When Sr3SeTe2 (P-3m1) is calculated with r2SCAN, the lattice constant a is 4.635 Å and the c-axis lattice parameter is 11.39 Å. When Sr6ZrO8 (Fm-3m) is calculated with r2SCAN, the lattice constant a is 10.16 Å. When Y substituting for Zr in ZrTe2 (P63mc) (25% Y) is calculated with r²SCAN+D3(BJ), the lattice constant a is 4.024 Å, the c-axis lattice parameter is 13.72 Å, the avg. dopant–NN distance (6 neighbors) is 3.029 Å and the relative change in volume per atom is 1.804 %. We ran r2SCAN on silver at the vanadium position (Ag(V)) in rutile VO2 (on 1 of 8 sublattice sites) and found that its lattice constant a is 4.605 Å, its c-axis lattice parameter is 2.946 Å, its avg. dopant–NN distance (6 neighbors) is 2.215 Å and its relative change in volume per atom is 6.844 %. When phosphorus at the sulfur position (PS) (next to 3 Bi) in ScBiS3 (P21/m) (on 1 of 24 sublattice sites) is calculated with HSE06, the lattice constant a is 6.386 Å, the unit-cell parameter b is 3.833 Å, the c-axis lattice parameter is 11.35 Å, the avg. dopant–NN distance (3 neighbors) is 2.841 Å and the relative change in volume per atom is 0.752 %. When silicon at the nitrogen position (SiN) (site 1 of 3) in ordered Al0.2Sc0.8N (R-3m) (20% Si doping) is calculated with r2SCAN, the lattice constant a is 3.149 Å, the c-axis lattice parameter is 42.98 Å, the avg. dopant–NN distance (6 neighbors) is 2.785 Å and the relative change in volume per atom is 13.71 %. We ran r2SCAN on ScTiPd6 (P4/mmm) and found that its lattice constant a is 3.932 Å and its c-axis lattice parameter is 7.867 Å. We ran r2SCAN on phosphorus at the arsenic position (PAs) (site 2 of 3) in Al7As3Sb4 (R3m) (on 1 of 12 sublattice sites) and found that its lattice constant a is 4.214 Å, its c-axis lattice parameter is 72.31 Å, its avg. dopant–NN distance (4 neighbors) is 2.467 Å and its relative change in volume per atom is -0.367 %. We ran PBEsol on PtAgBi2O6 (R3) and found that its lattice constant a is 5.755 Å and its c-axis lattice parameter is 15.14 Å. When CsPdTe (C2/m) is calculated with r2SCAN, the lattice constant a is 14.35 Å, the unit-cell parameter b is 4.677 Å and the c-axis lattice parameter is 6.880 Å. We ran r2SCAN on cadmium at the indium position (CdIn) in MgAg2InF7 (Imma) (on 1 of 4 sublattice sites) and found that its lattice constant a is 7.466 Å, its unit-cell parameter b is 10.64 Å, its c-axis lattice parameter is 7.698 Å, its avg. dopant–NN distance (6 neighbors) is 2.236 Å and its relative change in volume per atom is -0.827 %. We ran r2SCAN on Hg substituting for In in AgInGeS4 (I-4) (1 in 5) and found that its lattice constant a is 5.940 Å, its c-axis lattice parameter is 9.869 Å, its avg. dopant–NN distance (4 neighbors) is 2.550 Å and its relative change in volume per atom is 0.177 %. When antimony at the germanium position (SbGe) in Li2SnGeS4 (Cm) (on 1 of 4 sublattice sites) is calculated with r2SCAN (remark: doubtful), the lattice constant a is 8.450 Å. When Zr3Fe4In (C2/m) is calculated with r2SCAN, the lattice constant a is 7.673 Å, the unit-cell parameter b is 4.431 Å, the c-axis lattice parameter is 7.669 Å, the calculated density is 8.268 g/cm^3, the average nearest-neighbor distance is 2.664 Å and the mean nearest-neighbour (NN) distance of zirconium for a coordination number of 8 is 2.704 Å. As measured, Sr3CoZnO6 (R-3c) has a = 9.552, c = 10.888 Å (K4CdCl6 type). We ran r2SCAN on Sr3CoZnO6 (R-3c) and found that its lattice constant a is 9.499 Å and its c-axis lattice parameter is 10.81 Å. When O substituting for P in Ni3P (P1) (1 in 8) is calculated with r2SCAN, the lattice constant a is 4.322 Å, the unit-cell parameter b is 6.605 Å, the c-axis lattice parameter is 6.626 Å, the avg. dopant–NN distance (9 neighbors) is 2.363 Å and the relative change in volume per atom is -0.485 %. We ran r2SCAN on Na substituting for Sr in SrPdAu4 (P-6m2) (1 in 6) and found that its lattice constant a is 5.606 Å, its c-axis lattice parameter is 4.535 Å, its avg. dopant–NN distance (18 neighbors) is 3.466 Å and its relative change in volume per atom is -0.644 %. We ran r2SCAN on mercury at the zinc position (HgZn) in Zr3Pt2PdZn3 (P31m) (on 1 of 9 sublattice sites) and found that its lattice constant a is 7.255 Å, its c-axis lattice parameter is 3.459 Å, its avg. dopant–NN distance (4 neighbors) is 2.789 Å and its relative change in volume per atom is 0.944 %. When Hf substituting for Ta in TlTaF6 (Fm-3m) (1 in 4) is calculated with PBEsol, the lattice constant a is 9.035 Å, the avg. dopant–NN distance (6 neighbors) is 2.003 Å and the relative change in volume per atom is -11.38 %. We ran r2SCAN on nitrogen at the phosphorus position (NP) (site 4 of 8) in ordered Ga0.625Al0.375P (Cm) (on 1 of 16 sublattice sites) and found that its lattice constant a is 24.96 Å, its unit-cell parameter b is 3.826 Å, its c-axis lattice parameter is 6.618 Å, its avg. dopant–NN distance (4 neighbors) is 2.061 Å and its relative change in volume per atom is -3.432 %. We ran r2SCAN on CdHg2Zn3Se6 (Pmm2) and found that its lattice constant a is 4.159 Å, its unit-cell parameter b is 4.162 Å, its c-axis lattice parameter is 17.94 Å, its calculated density is 6.326 g/cm^3, its average nearest-neighbor distance is 2.532 Å and its mean nearest-neighbour (NN) distance of selenium for a coordination number of 4 is 2.565 Å. We ran r2SCAN on selenium at the oxygen position (SeO) (site 1 of 3) in Sr2SnO4 (P42/ncm) (on 1 of 16 sublattice sites) and found that its lattice constant a is 6.048 Å, its c-axis lattice parameter is 12.24 Å, its avg. dopant–NN distance (2 neighbors) is 2.491 Å and its relative change in volume per atom is 7.423 %. When HfSnPtS6 (P3m1) is calculated with HSE06+D3, the lattice constant a is 3.591 Å and the c-axis lattice parameter is 17.38 Å. When H substituting for O in HgO (P3221) (3.7% H) is calculated with r²SCAN+D3(BJ), the lattice constant a is 3.581 Å, the c-axis lattice parameter is 8.720 Å, the avg. dopant–NN distance (2 neighbors) is 1.773 Å and the relative change in volume per atom is -0.952 %. Experiment gives LiGaTe2 (I-42d) a = 6.338, c = 11.701 Å (chalcopyrite, 300 K, powder XRD). When chalcopyrite LiGaTe2 (I-42d) is calculated with PBEsol, the lattice constant a is 6.318 Å, the c-axis lattice parameter is 11.77 Å, the calculated density is 4.693 g/cm^3, the average nearest-neighbor distance is 2.649 Å and the mean nearest-neighbour (NN) distance of gallium for a coordination number of 4 is 2.623 Å. We ran r2SCAN on ZrPd5Ag2 (I4/mmm) and found that its lattice constant a is 4.067 Å, its c-axis lattice parameter is 15.53 Å, its calculated density is 10.85 g/cm^3, its average nearest-neighbor distance is 2.794 Å and its minimum nearest-neighbour distance is 2.783 Å. We ran r2SCAN on RuPtZnAl (F-43m) and found that its lattice constant a is 6.011 Å. When tin at the bismuth position (SnBi) in SrBi2Al2O7 (R32) (on 1 of 8 sublattice sites) is calculated with HSE06, the lattice constant a is 5.440 Å, the c-axis lattice parameter is 23.48 Å, the avg. dopant–NN distance (3 neighbors) is 1.966 Å and the relative change in volume per atom is 0.087 %. When W3MoSSe7 (Pm) is calculated with r²SCAN+rVV10, the lattice constant a is 5.690 Å, the unit-cell parameter b is 3.286 Å and the c-axis lattice parameter is 13.07 Å. When nitrogen at the phosphorus position (NP) in ordered GaP0.25As0.75 (P-4m2) (on 1 of 4 sublattice sites) is calculated with r2SCAN, the lattice constant a is 3.934 Å, the c-axis lattice parameter is 11.05 Å, the avg. dopant–NN distance (4 neighbors) is 2.069 Å and the relative change in volume per atom is -3.236 %. We ran r2SCAN on iodine at the tellurium position (ITe) (next to 2 Bi, 3 In and 1 Sb) in In2BiSbTe4 (P2/m) (on 1 of 16 sublattice sites) (remark: doubtful: the cells may differ in a second way, such as a distortion that only some of them made, so their differences needn't come from the stated change) and found that its lattice constant a is 7.911 Å, its unit-cell parameter b is 4.592 Å, its c-axis lattice parameter is 7.825 Å, its avg. dopant–NN distance (6 neighbors) is 3.369 Å and its relative change in volume per atom is 1.360 %. We ran r2SCAN on BaCaAu2Sb2 (P-3m1) and found that its lattice constant a is 4.724 Å and its c-axis lattice parameter is 8.738 Å.